First-principles data

Compound, Symmetry, Case, Theory, Remark, Result, experimental value
Hf2PtSe4Te2, P3m1, -, PBEsol, -, DOS near EF (about ±0.2 eV) 0.182 states/eV per atom, -
Ga2BiBr, R3m, -, rev-vdW-DF2, -, hole effective mass (harmonic mean over directions) 0.143 m0, -
F5FeO15V9, Amm2, -, PBE+U, -, V/N 11.0 Å3/atom, -
CrFeO3, R3c, +2% biaxial strain in the (0001) plane, LDA+U, -, maximum local spin moment 4.118 μB, -
GeSiSn2, Pmm2, -0.5% biaxial strain in the (001) plane, PET-OMat-S (machine-learned potential), -, energy relative to the unstrained structure 0.358 meV per atom; half-trace of the in-plane stress tensor (compression negative) -0.396 GPa, -
O4SiZr, Cmmm, at 6 GPa, PBE, -, calculated E_gap 1.53 eV, O4SiZr (I41/amd) at ambient pressure: band gap = 7.1 eV (estimate from synchrotron-excited luminescence spectra)
Ge2Si6Ti5W3, Pmm2, -, r²SCAN+rVV10, -, calculated E_gap 0.00 eV, -
AlAs2CuZn, Pmmm, -, LDA, -, formation energy 0.16 eV per atom, -
CoNiSi4, P4/mmm, -0.75% uniaxial strain along [001], PBE, -, DOS near EF (about ±0.2 eV) 0.194 states/eV per atom, -
Se7TeZn8, R3m, -0.75% uniaxial strain along [0001], PBEsol, -, electron band mass 0.09 m0, -
BiCaFMg, P4/nmm, -, r2SCAN, -, hole effective mass (harmonic mean over directions) 0.384 m0, -
MnS2, -, nanosheet, revPBE, not the ground state, total magnetic moment per atom 0.86 μB per atom, -
O2Sn, P3_121, "+1% biaxial strain in the (10-10) plane, other dimensions held", PBE, -, electron band mass 0.38 m0, unstrained O2Sn (P42/mnm): electron mass = 0.3 m_e (density-of-states)
Co2Mn3Pt5, P2/m, -, SevenNet-l3i5 (machine-learned potential), -, lowest zone-center optical phonon frequency (negative if imaginary) 38.29 cm-1, -
GaAlAs2, P3m1, -, GFN1-xTB (tight binding), -, lowest zone-center optical phonon frequency (negative if imaginary) 41.41 cm-1, -
Nb3AsP2, Cm, +1.5% biaxial strain in the (001) plane, LAK, -, calculated E_gap 0.00 eV, -